Simulation summary

Compound & Symmetry & Case & lab value & Theory & Remark & Result \\
\hline
SnGeSi$_3$ & R3m & Al substituting for Si (Al$_\text{Si}$) (site 2 of 6), 1 in 18 & - & DFT-r2SCAN & - & a 4.040 angstrom; unit cell dimension c 49.88 angstrom; average distance from the impurity site to the 4 nearest atoms 2.480 angstrom; volume change per atom 0.560 % \\
Ba-122 (Ba122) & - & - & a = 3.962, c = 13.017 Å (tetragonal ThCr2Si2-type, powder, 297 K, X-ray diffraction) & DFT-PBE & doubtful & a 3.972 angstrom; unit cell dimension c 12.65 angstrom; mass density 6.636 g cm⁻³; ⟨d$_{NN}$⟩ 2.547 angstrom; smallest interatomic separation 2.329 angstrom \\
Si4Ge3Sn & P3m1 & As substituting for Sn, 1 in 4 & - & DFT-PBEsol & - & a 3.966 angstrom; unit cell dimension c 13.15 angstrom; average distance from the impurity site to the 4 nearest atoms 2.496 angstrom; volume change per atom -0.996 % \\
white tin (tin) & - & Al substitutional (Al$_\text{Sn}$), 3.12% Al & - & DFT-PBE & - & a 5.913 angstrom; unit cell dimension c 3.213 angstrom; average distance from the impurity site to the 6 nearest atoms 2.971 angstrom; volume change per atom -1.061 % \\
HfTaC$_2$ & R$\bar{3}$m & - & - & DFT-PBEsol & - & a 3.189 angstrom; unit cell dimension c 15.69 angstrom \\
Hf$_2$W$_2$C$_3$ & R$\bar{3}$m & Cl substituting for C (Cl$_\text{C}$) (next to 3 Hf and 3 W), 1 in 12 & - & DFT-PBE & - & a 3.177 angstrom; unit cell dimension c 31.74 angstrom; average distance from the impurity site to the 6 nearest atoms 2.541 angstrom; volume change per atom 3.295 % \\
Rb$_2$Se$_3$ & Cmc2$_1$ & - & a = 7.856, b = 10.858, c = 7.977 Å (crystal structure determination, on the paper's own axes) & DFT-PBEsol & - & a 7.599 angstrom; lattice constant b 10.98 angstrom; unit cell dimension c 7.718 angstrom; mass density 4.206 g cm⁻³; ⟨d$_{NN}$⟩ 2.804 angstrom; average bond length from Rb to its 7 closest atoms 3.483 angstrom \\
SnS$_2$ (tin disulfide) & - & Br substituting for S (Br$_\text{S}$) in a sheet, 1 in 24 & - & DFT-PBE & - & a 3.716 angstrom; height difference Δz between the highest and lowest atoms 3.317 angstrom; average distance from the impurity site to the 3 nearest atoms 2.932 angstrom; areal strain based on area per atom 0.906 % \\
Si6C5Ge & Pmm2 & - & - & DFT-PBEsol & - & a 3.106 angstrom; lattice constant b 9.869 angstrom; unit cell dimension c 4.537 angstrom \\
ilmenite-type cadmium metastannate & - & - & a = 5.454, c = 14.968 Å (ilmenite); CdSnO3 (perovskite type, Pnma): density = 7.615 g/cm³ (X-ray cell volume) & DFT (LDA) & - & a 5.438 angstrom; unit cell dimension c 14.73 angstrom; mass density 7.370 g cm⁻³; ⟨d$_{NN}$⟩ 2.072 angstrom; smallest interatomic separation 2.041 angstrom \\
Ag$_2$Ta$_2$S$_3$Te$_3$ & Amm2 & Cd substituting for Ag (Cd$_\text{Ag}$), 1 in 6 & - & DFT-PBE & - & a 8.436 angstrom; lattice constant b 3.587 angstrom; unit cell dimension c 15.02 angstrom; average distance from the impurity site to the 2 nearest atoms 2.671 angstrom; volume change per atom 0.813 % \\
BN (boron nitride) & P$\bar{6}$m2 & - & a = 2.504, c = 6.661 Å (α, hexagonal) & rev-vdW-DF2 & - & a 2.511 angstrom; unit cell dimension c 6.479 angstrom \\